Simulation summary

PET-MAD-S 1.6 (machine-learned potential) gives HgBeS2 (space group Pmn2_1) a volume per atom of 19.2 Å^3/atom.

DFT (PBEsol) predicts that Ag3Pd2Mg4 (space group P-3m1) has a volume per atom of 16.6 Å^3/atom.

PET-OMat-S (machine-learned potential) predicts that AlNi2Hf2As (space group I-42d) has a volume per atom of 16.9 Å^3/atom.

PET-OMAD-S (machine-learned potential) gives Y5LaAs6 (space group C2/m) a volume per atom of 24.6 Å^3/atom.

PET-OMat-S (machine-learned potential) predicts that CuNiPdLa2 (space group P2_1/m) has a volume per atom of 21.8 Å^3/atom.

DFT (PBEsol) predicts that GaHg2AgS2Se2 (space group Cm) has a volume per atom of 24.7 Å^3/atom.

HSEsol+SOC predicts that BiY4Te3 (space group Cmmm) has a volume per atom of 28.6 Å^3/atom.

PET-OMat-S (machine-learned potential) predicts that Pd5Ag (space group P4/mmm) has a volume per atom of 15.7 Å^3/atom.

HSE06 hybrid DFT gives PdBaS2 (space group Cmcm) a volume per atom of 25.8 Å^3/atom.

r2SCAN meta-GGA predicts that wolframite-type VInO4 has a volume per atom of 11.0 Å^3/atom. When VInO4 (Cmcm) is measured, the volume is 13.53 Å³/atom (diffraction).

DFT (PBEsol) predicts that BiZr2O2 (space group I4/mmm) has a volume per atom of 15.9 Å^3/atom.

DFT (PBEsol) predicts that Si2GeSn (space group Fmm2) has a volume per atom of 25.3 Å^3/atom.

DFT (PBEsol) gives AlGaSSe2 (space group Cc) (remark: doubtful: it relaxed to a cell whose proportions differ from the given one's by over 8%) a volume per atom of 23.6 Å^3/atom.

r2SCAN+D3(BJ) predicts that PtSnTiS4Se2 (space group Cm) has a volume per atom of 21.2 Å^3/atom.

MACE-MPA-0 (machine-learned potential) predicts that FeZr3 (space group Cmcm) has a volume per atom of 19.9 Å^3/atom. In the lab, FeZr3 (Cmcm) shows a volume of 20.09 Å³/atom (diffraction).

DFT (PBEsol) gives GdNiAl (space group P-62m) a volume per atom of 17.8 Å^3/atom.

DFT (PBEsol) gives ZnCd2MgSe4 (space group P3m1) a volume per atom of 26.2 Å^3/atom.

PET-MAD-S 1.6 (machine-learned potential) predicts that AlCuGe (space group F-43m) has a volume per atom of 15.7 Å^3/atom.

r2SCAN meta-GGA gives InCsBr3 (space group R-3) a volume per atom of 38.2 Å^3/atom.

DFT (PBEsol) predicts that Ir4Ti4LuGd (space group Cmmm) has a volume per atom of 18.7 Å^3/atom.

HSE06 hybrid DFT gives InK4Br4Cl (space group I4/m) a volume per atom of 36.3 Å^3/atom.

PET-OMat-S (machine-learned potential) predicts that Ga2Hf6N (space group Fm-3m) has a volume per atom of 18.5 Å^3/atom.

r2SCAN meta-GGA predicts that Ga2Li2S2TeSe (space group P1) has a volume per atom of 23.1 Å^3/atom.

DFT (PBEsol) gives Zn2HgBeS4 (space group R3m) a volume per atom of 19.3 Å^3/atom.

PET-OMat-S (machine-learned potential) predicts that Cr2Fe5 (space group I4/mmm) has a volume per atom of 11.4 Å^3/atom.

SevenNet-l3i5 (machine-learned potential) predicts that Fe3Ir (space group R-3m) has a volume per atom of 11.9 Å^3/atom.

r2SCAN meta-GGA gives CaSrGe (space group F-43m) a volume per atom of 34.1 Å^3/atom. In the lab, CaSrGe (Pnma) shows a volume of 30.77 Å³/atom (diffraction).

r2SCAN meta-GGA gives GaCuAu2Sc4 (space group R-3m) a volume per atom of 18.7 Å^3/atom.

PET-MAD-S 1.6 (machine-learned potential) gives AuFrSe (space group Cmcm) (remark: doubtful: it relaxed to a cell whose proportions differ from the given one's by over 8%) a volume per atom of 38.8 Å^3/atom.

PET-MAD-S 1.6 (machine-learned potential) predicts that In2Rh (space group Fm-3m) has a volume per atom of 21.1 Å^3/atom.

r2SCAN+rVV10 gives FeSeS (space group P213) a volume per atom of 14.4 Å^3/atom.

HSE06 hybrid DFT gives Zn6S5Se (space group P31m) a volume per atom of 20.5 Å^3/atom.